Computed values

WSiC2 (P3m1), P-on-C substitution (P_{C}) (next to 4 Si), 1 in 16 by DFT (PBEsol) → substitutional energy 0.75 eV
InGaS3 (R32) by HSE06@PBE → theoretical bandgap energy 1.32 eV; vs expt.: InGaS3 (P61): band gap = 2.73 eV (imaging spectroscopic ellipsometry)
Bi4SeTe5 (Pm), ultrathin sheet, 1 layer by PBE+D3(BJ) (remark: doubtful) → ionization energy 5.56 eV
Mg2Sn2As3 (R3m), (11-20) surface, 10.1 Å film by r2SCAN meta-GGA (remark: doubtful: it includes the strain energy of another functional's geometry) → surface energy σ 0.41 J/m^2
orthorhombic calcium hydride(010) surface, 5.3 Å film by DFT (PBEsol) → theoretical direct band gap 3.221 eV
CsO2 (cesium superoxide) (I4/mmm), neutral Cs-site vacancy (V_{Cs}), under -2% of biaxial strain in the (001) plane, 24-atom cell, Cs-rich by AM05 (remark: doubtful: it includes the strain energy of another functional's geometry) → energy of formation 3.11 eV
InGaSe2 (R3m) by PBE+D3(BJ) → lattice parameter along the a axis 3.897 Å, unit-cell parameter c 24.37 Å, mass per unit volume 5.324 g/cm^3, average nearest-neighbor distance ⟨dNN⟩ 2.570 Å, mean interlayer spacing ⟨d⟩ 8.124 Å
Sc2InAlN4 (C2/m), Sr-on-Sc substitution (Sr_{Sc}), 1 in 8 by MACE-MPA-0 (machine-learned potential) → substitutional energy 3.47 eV
HfTiGe2(010) surface (P21/m), 11.4 Å film by DFT (PBEsol) → theoretical bandgap energy 0.00 eV
TiN (titanium mononitride), (001) slab, 14.6 Å film by DFT (PBE) → theoretical bandgap energy 0.00 eV; vs expt.: bulk TiN (rock-salt (B1), Fm-3m): band gap = 0 eV (a metal, no gap)
HfZrH4 (Imma) by r2SCAN meta-GGA → heat of formation -0.59 eV atom⁻¹
Na2MgSe2 (P-4m2) by DFT-LDA → theoretical bandgap energy 2.09 eV
ScTaB2 (Pmn21) by DFT (PBEsol) → lattice parameter along the a axis 3.135 Å, b 6.431 Å, unit-cell parameter c 4.704 Å, mass per unit volume 8.668 g/cm^3, average nearest-neighbor distance ⟨dNN⟩ 2.140 Å, separation of the closest pair of atoms 1.854 Å
NaCl (table salt), film, in (110) orientation,, about 8 Å thick, with Ag for the outermost Na by HSE06@PBE → theoretical direct band gap 3.999 eV
In4Ga3AlN8 (P3m1), neutral In interstitial, 48-atom cell by r2SCAN meta-GGA (remark: doubtful: the cell, or its vacuum, may be too small for this result) → largest displacement of a host atom 1.938 Å
Li3Sb (lithium antimonide) (P63/mmc), (11-20) slab, 4.6 Å film by DFT (PBE) → electron affinity (EA) 2.34 eV; vs expt.: Li3Sb (hexagonal, P63/mmc): electron affinity = 2.9 eV (n-type)